DFT results

* CsCl-type ScZn: r²SCAN lattice constant a 3.331 angstrom, density ρ 4.957 g/cm^3, average distance from each atom to its closest neighbor 2.885 angstrom, shortest interatomic distance 2.885 angstrom; vs experiment: a = 3.35 Å (diffraction)
* pyrite platinum pernitride, Ga substitutional on Pt, 1 out of 16: r²SCAN lattice constant a 4.822 angstrom, mean dopant-site bond length (CN = 6) 2.084 angstrom, relative change in mean atomic volume 0.123 %
* half-Heusler MgNiSb, In substitutional on Mg, 1 out of 8: r²SCAN lattice constant a 6.054 angstrom, mean dopant-site bond length (CN = 4) 2.601 angstrom, relative change in mean atomic volume 1.056 %
* Cd3SSeTe (Imm2): r²SCAN lattice constant a 4.395 angstrom, lattice parameter b 4.396 angstrom, cell length c 18.42 angstrom, density ρ 5.373 g/cm^3, average distance from each atom to its closest neighbor 2.647 angstrom, average bond length from Cd to its 4 closest atoms 2.684 angstrom
* CoCr4NiS8 (I-4m2, no. 119): PBEsol (remark: doubtful) lattice constant a 6.751 angstrom, cell length c 9.547 angstrom
* C6MoSi4Zr (Pmm2, no. 25): r²SCAN lattice constant a 3.159 angstrom, lattice parameter b 3.183 angstrom, cell length c 13.95 angstrom
* CuFePdPt (I-4m2, no. 119): r²SCAN lattice constant a 3.952 angstrom, cell length c 6.958 angstrom
* HKTe (P1, no. 1), Se substitutional on Te (3-fold site), doped with 16.7% selenium: PBEsol lattice constant a 5.535 angstrom, lattice parameter b 5.579 angstrom, cell length c 6.007 angstrom, mean dopant-site bond length (CN = 3) 2.819 angstrom
* RuSn2 (I4/mcm, no. 140): r²SCAN lattice constant a 6.379 angstrom, cell length c 5.771 angstrom, density ρ 9.572 g/cm^3, average distance from each atom to its closest neighbor 2.790 angstrom, shortest interatomic distance 2.790 angstrom; vs experiment: a = 6.389, c = 5.693 Å (diffraction)
* AlPt3 (I4/mcm, no. 140), Ag substitutional on Al, 1 out of 8: r²SCAN lattice constant a 5.522 angstrom, cell length c 7.785 angstrom, mean dopant-site bond length (CN = 12) 2.814 angstrom, relative change in mean atomic volume 0.577 %
* NSc2Sn2Ti2 (I4/mmm, no. 139): r²SCAN lattice constant a 4.173 angstrom, cell length c 14.87 angstrom, density ρ 5.607 g/cm^3, average distance from each atom to its closest neighbor 2.397 angstrom, shortest interatomic distance 2.087 angstrom
* B2Co2Nd (I4/mmm, no. 139): PBEsol lattice constant a 3.534 angstrom, cell length c 9.634 angstrom, density ρ 7.831 g/cm^3, average distance from each atom to its closest neighbor 2.166 angstrom, shortest interatomic distance 1.975 angstrom; vs experiment: a = 3.592, c = 9.846 Å (body-centred tetragonal, polycrystal, XRD Rietveld refinement)
* CoRh2Sc4Zn (R-3m, no. 166), La substitutional on Sc (next to 1 Co, 4 Rh, 6 Sc and 3 Zn), 1 out of 16: r²SCAN lattice constant a 4.581 angstrom, cell length c 22.51 angstrom, mean dopant-site bond length (CN = 14) 3.111 angstrom, relative change in mean atomic volume 2.633 %
* Ag3Ti4 (I4/mmm, no. 139): r²SCAN lattice constant a 2.900 angstrom, cell length c 28.46 angstrom, density ρ 7.144 g/cm^3, average distance from each atom to its closest neighbor 2.835 angstrom, shortest interatomic distance 2.787 angstrom
* ordered PtS0.25Se1.75 (P3m1, no. 156), P substitutional on Se (site 1 of 7), 1 out of 21: r²SCAN+D3(BJ) lattice constant a 3.708 angstrom, cell length c 20.40 angstrom, mean dopant-site bond length (CN = 3) 2.378 angstrom, relative change in mean atomic volume -2.390 %
* AlGaIn2Te4 (I-42m, no. 121), Cd substitutional on In, 1 out of 8: r²SCAN lattice constant a 8.512 angstrom, cell length c 6.781 angstrom, relative change in mean atomic volume -1.396 %
* C2TeY4 (P21/m, no. 11), Se substitutional on Te, 1 out of 4: r²SCAN lattice constant a 3.801 angstrom, lattice parameter b 12.73 angstrom, cell length c 6.460 angstrom, mean dopant-site bond length (CN = 8) 3.142 angstrom, relative change in mean atomic volume -1.352 %
* Al2Ge2KNa (P4mm, no. 99): r²SCAN lattice constant a 4.207 angstrom, cell length c 8.056 angstrom
* infinite-layer CuO2Sr, Re substitutional on Sr, 1 out of 8: r²SCAN lattice constant a 3.928 angstrom, cell length c 3.322 angstrom, mean dopant-site bond length (CN = 8) 2.164 angstrom, relative change in mean atomic volume -2.581 %
* Al3Co4Ge (Pmmm, no. 47), Rh substitutional on Co (next to 8 Al), 1 out of 16: r²SCAN lattice constant a 2.868 angstrom, lattice parameter b 4.023 angstrom, cell length c 8.034 angstrom, mean dopant-site bond length (CN = 8) 2.503 angstrom, relative change in mean atomic volume 1.261 %
* As4Cu12PS15 (Cm, no. 8): r²SCAN lattice constant a 12.28 angstrom, lattice parameter b 14.72 angstrom, cell length c 8.868 angstrom
* Ba5Ta4O15 (P-3m1), Sn substituting for Ta (3-fold site), 1 in 4: r²SCAN lattice constant a 5.790 angstrom, cell length c 11.99 angstrom, mean dopant-site bond length (CN = 3) 2.001 angstrom, relative change in mean atomic volume 0.831 %
* Cu2O3Sr (Cmmm, no. 65), H substitutional on O (6-fold site), 1 out of 18: r²SCAN lattice constant a 3.959 angstrom, lattice parameter b 11.33 angstrom, cell length c 3.527 angstrom, mean dopant-site bond length (CN = 2) 1.749 angstrom, relative change in mean atomic volume -0.015 %
* AgCaSi2Zn (I-4m2, no. 119), Cd substitutional on Ag, 1 out of 5: r²SCAN lattice constant a 4.208 angstrom, cell length c 10.52 angstrom, mean dopant-site bond length (CN = 4) 2.614 angstrom, relative change in mean atomic volume 1.237 %